r²SCAN+D3 run on Cd1 Cs2 Ge3 S8 (space group P2_12_12_1) finished: V/N = 28.2 A^3/atom; vs measured: volume 28.32 Å³/atom (293 K, diffraction)
rVV10 run on Eu1 K1 S4 Si1 (space group P2_1) finished: Eu spin magnetic moment ms = 6.35 Bohr magnetons